Q: What does r2SCAN give for the (001) surface of Na3GdI6 (space group C2)?
A: The surface energy is 0.11 J/m².

Task: estimate the r2SCAN result for the (110) surface of B$_{16}$BiAs$_8$P$_7$ (space group I$\bar{4}$, No. 82) (remark: may be polar).
Answer: surface energy 1.78 J/m²

Q: What does r²SCAN+rVV10 give for the (100) surface of tetragonal sodium tantalate (space group P4/mbm, No. 127) (remark: about 0.3 eV less on a face of like energy; a learned potential puts a cut that couldn't be used 0.14 J/m² lower)?
A: The semilocal electron affinity is 4.17 eV and the semilocal ionisation energy is 7.01 eV.

Q: What does HSE06 give for La$_2$MgCrO$_6$ (space group P$\bar{1}$, No. 2)?
A: The computed least direct gap is 2.18 eV.

Q: What does G0W0@r²SCAN (with r²SCAN's spin-orbit coupling added) give for BaSn$_3$S$_4$ (space group Pm, No. 6)?
A: The computed least direct gap by G0W0 with spin-orbit coupling is 1.45 eV and the computed excess of the least direct gap over the band gap by G0W0 with spin-orbit coupling is 0.01 eV.

Task: estimate the r2SCAN result for the (11$\bar{2}$0) surface of Zr$_5$Sb$_3$P (space group P6$_3$/mcm, No. 193).
Answer: surface energy 1.31 J/m²

Q: What does r2SCAN give for hexagonal antiperovskite Ba$_3$BiN?
A: The shear modulus is 14 GPa and the Young's modulus is 36 GPa.

Task: estimate the r2SCAN result for Sr$_2$Pd$_4$In$_3$ (space group Cmce, No. 64).
Answer: volume 21.9 Å³ per atom

Task: estimate the r2SCAN result for interstitial B in A15 Nb3Si (space group Pm-3n).
Answer: binding energy of one added B atom -0.72 eV, volume that one added B atom takes up 9.8 Å³ and change of the cell's net moment with one B atom added 0.00 μB

Q: What does r²SCAN+rVV10 give for palladium thiophosphate (space group P$\bar{3}$m1, No. 164)?
A: The formation energy is -0.38 eV per atom.

Q: What does HSE06 give for β-mercuric chromate?
A: The computed band gap is 2.73 eV.

Q: What does r2SCAN give for Mn23B6 (space group Fm-3m)?
A: The formation energy is -0.15 eV per atom.

Q: What does r2SCAN give for La$_4$AgTe$_3$ (space group P2/c, No. 13)?
A: The volume is 33.7 Å³ per atom.

Q: What does r2SCAN give for the (001) surface of Ti$_4$Zn$_3$Ga (space group Pmmm, No. 47)?
A: The adsorption energy of F by r2SCAN is -2.152 eV.

Q: What does HSE06 give for a neutral missing oxygen atom in praseodymium gallate (space group Pnma, No. 62) (remark: 4f moments left out)?
A: The change of the net moment by a vacancy is 0.00 μB.

Task: estimate the r2SCAN result for the (131) surface of GdNiGa$_2$ (space group Cmmm, No. 65).
Answer: adsorption energy of whole NH3 in r2SCAN -1.05 eV

Q: What does r²SCAN+rVV10 give for Y2ThN (space group Immm)?
A: The formation energy is -0.84 eV per atom.

Q: What does r2SCAN give for the (103) surface of CuAgAu$_2$ (space group P4/mmm, No. 123)?
A: The surface energy is 1.08 J/m².

Task: estimate the HSE06 result for Ga$_2$ZrCl$_6$ (space group P2$_1$/c, No. 14).
Answer: computed least direct gap 3.41 eV and computed band gap with spin-orbit coupling 3.41 eV

Task: estimate the r2SCAN result for the (10$\bar{2}$) surface of double perovskite La$_2$CoIrO$_6$.
Answer: work function 3.49 eV

Task: estimate the PBEsol result for the (110) surface of Ta$_3$Cr$_3$N (space group Fd$\bar{3}$m, No. 227) (no spin).
Answer: surface energy 3.30 J/m²

Task: estimate the r2SCAN result for the (110) surface of K$_2$MgSnTe$_4$ (space group I$\bar{4}$2m, No. 121).
Answer: surface energy 0.20 J/m²

Q: What does r2SCAN give for the (331) surface of ordered Ga$_{0.25}$Al$_{0.75}$As (space group P$\bar{4}$3m, No. 215) (remark: may be polar)?
A: The surface energy is 1.04 J/m².

Task: estimate the r²SCAN+rVV10 result for BiCd2AlO6 (space group R3).
Answer: magnetic moment 0.00 μB per atom

Q: What does HSE06, as a correction to r²SCAN+rVV10 give for the (0001) surface of molybdenum ditelluride (space group P6$_3$/mmc, No. 194)?
A: The ionisation energy by HSE06 is 4.82 eV and the electron affinity by HSE06 is 3.94 eV.
When it is measured, the ionisation energy is 4.9 eV ((0001) face, photoemission). When MoTe2 (P63/mmc) is measured, the electron affinity is 4.14 eV (film, 5.6 nm, UPS valence edge combined with the Tauc gap).

Q: What does r2SCAN give for the (10$\bar{1}$0) surface of Zr$_3$O (space group R$\bar{3}$c, No. 167)?
A: The work function is 3.08 eV.

Task: estimate the r²SCAN+rVV10 result for YPd$_3$Al$_2$ (space group Imma, No. 74).
Answer: bulk modulus 131 GPa

Q: What does RPBE against the same mixture relaxed again give for Ba$_2$Co(PO$_4$)$_2$ (space group P2$_1$/c, No. 14) (compare: mixture)?
A: The energy in RPBE above the mixture of its competing phases is -14 meV per atom.

Task: estimate the r2SCAN result for Mo$_3$Al$_8$ (space group C2/m, No. 12).
Answer: formation energy -0.37 eV per atom

Q: What does r2SCAN give for the (2$\bar{1}$1) surface of CuNi$_3$O$_6$ (space group P$\bar{1}$, No. 2)?
A: The ionization energy is 6.30 eV.

Task: estimate the HSE06 result for Ag3AsO4 (space group P-43n).
Answer: computed band gap 1.32 eV
When Ag3AsO4 (P-43n) is measured, the band gap is 1.6 eV (powder).

Task: estimate the r²SCANh result for ordered Hg$_{0.25}$Zn$_{0.75}$O (space group Pmn2$_1$, No. 31).
Answer: computed least direct gap 0.89 eV, density 7.38 g/cm³ and energy above competing phases 56 meV/atom